DFT results

15R-ZnS (R3m), at 9 GPa by PBEsol (remark: without LO-TO splitting) -> ω_max(Γ) 383 cm⁻¹; vs lab value: ZnS (F-43m) at ambient pressure: highest zone-centre phonon 276.9 cm⁻¹ (inelastic neutron scattering at room temperature)
B2AlSb3 (P3m1) by PBEsol+D3(BJ) -> density of states N(E) averaged over approximately EF ± 0.4 eV 0.088 states/eV per atom